DFT results

* SrAu5 (space group P6/mmm): MS2 density of states within about 0.2 eV of the Fermi level 0.339 states/eV per atom
* Al3BN2As2 (space group Pmm2): GGA-PBEsol density of states within about 0.2 eV of the Fermi level 0.200 states/eV per atom
* PtAl4 (space group Ccce): MS2 density of states within about 0.2 eV of the Fermi level 0.312 states/eV per atom
* VRhCd2 (space group Fm-3m): DFT-LDA (remark: doubtful) density of states within about 0.2 eV of the Fermi level 1.416 states/eV per atom, mean Fermi velocity 1.290 10⁵ m/s
* simple cubic Si, under 5 GPa pressure: PW91 density of states within about 0.2 eV of the Fermi level 0.416 states/eV per atom, mean Fermi velocity 13.16 10⁵ m/s
* PtPd2NiSi4 (space group Pm), (001) in-plane biaxial strain of -2.4%: PW91 density of states within about 0.2 eV of the Fermi level 0.308 states/eV per atom, energy relative to the unstrained cell 12.53 meV/atom, mean in-plane stress, positive in tension -5.519 GPa
* VSnS2Se2 (space group P-3m1), using the VPtS2Se2 cell parameters: WC density of states within about 0.2 eV of the Fermi level 0.515 states/eV per atom, spin polarisation near the Fermi level 73.46 %, largest spin moment on one atom 1.444 μB
* RuIr (space group Pm-3m), using the RuTa cell parameters: GGA-PBE (remark: doubtful) density of states within about 0.2 eV of the Fermi level 1.517 states/eV per atom, mean Fermi velocity 4.314 10⁵ m/s
* Ni2CoPtAl4 (space group P4/mmm): WC density of states within about 0.2 eV of the Fermi level 0.475 states/eV per atom
* Pb2FeTaO6 (space group P4/mmm): GGA-PBEsol (remark: not the ground state) density of states within about 0.2 eV of the Fermi level 0.266 states/eV per atom, spin polarisation near the Fermi level -50.99 %, largest spin moment on one atom 3.448 μB [experiment: Pb2FeTaO6 (alloy, R3m): ordered moment = 3.08 μB (for Fe, 10 K, neutron powder diffraction)]
* In2NSe (space group R-3m): GGA-PBE density of states within about 0.2 eV of the Fermi level 0.249 states/eV per atom, mean Fermi velocity 9.353 10⁵ m/s
* Pb5C4Ge (space group Imm2): PBEsol+D3(BJ) density of states within about 0.2 eV of the Fermi level 0.108 states/eV per atom
* LaTiO3 (space group P3m1): rSCAN density of states within about 0.2 eV of the Fermi level 0.417 states/eV per atom, spin polarisation near the Fermi level 100 %, largest spin moment on one atom 0.930 μB [experiment: LaTiO3 (orthorhombic, Pnma): ordered moment = 0.46 μB (for Ti)]
* Mn3Te4 (space group R-3m), using the Pt3Te4 cell parameters: GGA-PBE density of states within about 0.2 eV of the Fermi level 0.613 states/eV per atom, spin polarisation near the Fermi level 34.39 %, largest spin moment on one atom 3.942 μB
* PbSnBi2 (space group P3m1), (0001) in-plane biaxial strain of +1.5%: PW91 density of states within about 0.2 eV of the Fermi level 0.290 states/eV per atom
* Ru2PtNi (space group P3m1), -1.5% biaxial strain in the (0001) plane: r²SCAN (remark: doubtful: the average over energy may be far from the value at the Fermi level itself, and can even change the other way) density of states within about 0.2 eV of the Fermi level 1.240 states/eV per atom